Within GGA-PBEsol, the (1 0 0) face of Sr2Ca2SiGe (Pmn21, orthorhombic) (d_slab = 7.4 Å) (remark: doubtful: the gap is so narrow that the bands may be crossed or inverted) is found to have a theoretical direct band gap of 0.088 eV.
Within r²SCAN, the (0 1 0) face of ordered In0.75Ga0.25P (Cm, monoclinic) (d_slab = 8.2 Å) is found to have a theoretical direct band gap of 1.764 eV. In the lab, In0.75Ga0.25P (P63mc) shows a band gap of 1.6 eV (nanostructure, 10 K, photoluminescence assigned to band-to-band emission).